When fluorite-type Al2Pt is calculated with r²SCAN, the ρ(300 K) is 6.9 μΩ cm.
We ran DFT-LDA on ScIn2AlN4 (Cmmm) and found that its V/N is 10.9 A^3/atom.
We ran DFT-LDA on AlB2-type ScB2 and found that its V/N is 9.6 A^3/atom. In the lab, ScB2 (P6/mmm) shows a volume of 10.08 Å³/atom (diffraction).
We ran EAM (force field) on cubic AlMoWNi (F-43m, No. 216) and found that its V/N is 15.5 A^3/atom.
We ran r²SCAN on cubic Mo6SiGe (Pm-3, No. 200) and found that its calculated electronic band gap is 0.00 eV.
We ran r²SCAN on hexagonal WC and found that its N(E) within ~0.2 eV of E_F is 0.129 states/eV per atom, its orientationally averaged unscreened plasma frequency is 3.116 eV, its free-carrier plasma energy in the ab plane is 3.140 eV, its ħω_p,c is 3.069 eV, its direction-averaged resistivity scaling figure of merit (ρ_0λ) is 28.39 10⁻¹⁶ Ω m² and its ab-plane ρ × λ is 26.86 10⁻¹⁶ Ω m².
When tetragonal B2SbP (P-4m2, No. 115) is calculated with MS2, the direction-averaged hole mass m_h (harmonic mean) is 0.265 m_e and the mixing energy relative to BP and BSb in the F-43m structure is 143.2 meV atom⁻¹.
When Al is calculated with AM05, the N(E) within ~0.2 eV of E_F is 0.382 states/eV per atom, the average band velocity magnitude at E_F is 14.96 10⁵ m/s, the Hill shear modulus is 38.06 GPa, the E_VRH is 99.51 GPa, the elastic tensor component C11 is 126.9 GPa and the elastic tensor component C12 is 65.60 GPa. Experimentally, it has a shear modulus of 26 GPa (fcc), a Young's modulus of 72 GPa (fcc, 298 K), a C11 of 108 GPa (fcc) and a C12 of 61.3 GPa (cubic, single crystal, 298 K).